compound; symmetry; system; measured; theory; remark; result
orthorhombic PbClBr; #62; point defect Sn_{Pb}, substituted fraction x = 1/8; -; LDA; doubtful: it includes the strain energy of another functional's geometry; substitution energy 0.52 eV
trigonal Co7Ni2; #162; -; -; r²SCAN; -; "lattice constant a 4.276 Å; lattice constant c 6.067 Å; density 9.160 g/cm³; mean distance to the nearest neighbour 2.462 Å; shortest distance between two atoms 2.459 Å"
c-boron arsenide; -; -; band gap 1.8 eV (approximate value); HSE06; -; calculated band gap 1.89 eV
Co2AlSi; -; (110) film, ≈8-Å-thick layer with the outermost Al substituted by In, indices in the ordered crystal's lattice basis; -; PBEsol; -; "mean distance to the nearest neighbour 2.353 Å; height between the outermost atoms 6.698 Å; distance from a replaced site to the nearest atom of the rest of the film 2.624 Å"
tetragonal GaAl2AsSb2; #119; -; -; PBEsol; -; volume 26.7 Å³/atom
orthorhombic Cs2MgPbAsP; #25; -; -; r²SCAN-L; -; density of states within about 0.4 eV of the Fermi level 0.210 states/eV per atom
SrRuIrO6; P312; -; -; r²SCAN; doubtful; "lattice constant a 5.259 Å; lattice constant c 5.210 Å"
tetragonal La5Cu4Zn; #123; (101) face, 14.1 Å slab; -; r²SCAN; -; density of states within about 0.2 eV of the Fermi level 0.799 states/eV per atom
orthorhombic strontium orthogermanate; #70; (010) face, 13.0 Å slab; -; MACE-MPA-0 (machine-learned potential); -; surface energy 0.98 J/m2
monoclinic V3GaO8; #8; point defect Ti_{V} (site 1 of 3), 11.1% Ti doping; -; PBE0; -; "net spin moment of the cell 5 μB; largest spin moment on one atom 1.041 μB"
orthorhombic BiSb3SeTe5; #44; -; -; SevenNet-0 (machine-learned potential); -; highest zone-centre vibration of the computed cell 128.8 cm⁻¹
MgZn3S4; Cm; (010) surface, 9.6 Å film; Zn0.75Mg0.25S (alloy, P63mc): band gap 3.95 eV (film, 300 K, optical transmission); HISS; -; calculated band gap 4.38 eV
tetragonal Pd2Te; #139; (001) face, 4.1 Å slab; -; PBEsol+DMFT; -; "largest lasting moment of a d shell in the paramagnet 0.022 μB; largest instantaneous moment of a d shell 0.635 μB; mass enhancement of the quasiparticles 1.044"
La6NbO12; R-3; -; -; PBEsol; -; "elastic constant C33 229.5 GPa; elastic constant C44 47.08 GPa; Poisson's ratio (Hill average) 0.330; longitudinal speed of sound in a polycrystal 5.709 km/s; transverse speed of sound in a polycrystal 2.875 km/s; elastic Debye temperature 383.5 K"
orthorhombic K5Na3O4; #44; -; -; LDA; doubtful: it includes the strain energy of another functional's geometry; energy of mixing from K2O and Na2O in the P42/mnm structure 13.66 meV/atom
hexagonal Zr2V3Ir; #194; -; -; PET-OMAD-S (machine-learned potential); -; "elastic constant C44 40.95 GPa; Poisson's ratio (Hill average) 0.401; longitudinal speed of sound in a polycrystal 4.691 km/s; transverse speed of sound in a polycrystal 1.910 km/s; elastic Debye temperature 255.8 K"
monoclinic CuAlSTe; #9; (010) face, 7.9 Å slab; -; SevenNet-l3i5 (machine-learned potential); -; surface energy 0.33 J/m2
PdSbSe; P213; neutral C interstitial, 24-atom cell, from the pure elements; -; r²SCAN; -; formation energy 4.18 eV
Y8FeSb3Se4; R-3m; -; -; SevenNet-l3i5 (machine-learned potential); -; volume 27.0 Å³/atom
orthorhombic NbRu2Zn; #71; -; -; HSE03; -; volume 14.4 Å³/atom
tetragonal Sn3AsTe2; #139; (110) face, 9.1 Å slab; -; HSE06; doubtful: it includes the strain energy of another functional's geometry; surface energy 0.22 J/m2
tetragonal CuBO2; #122; (110) face, 12.2 Å slab; -; HSE06; -; surface energy 0.40 J/m2
stannite copper cadmium germanium selenide; #121; -; -; PET-MAD-S 1.6 (machine-learned potential); -; formation energy -0.42 eV/atom
monoclinic Cd2HgSeTe2; #8; -; -; PBEsol; without LO-TO splitting; highest zone-center phonon 176 cm-1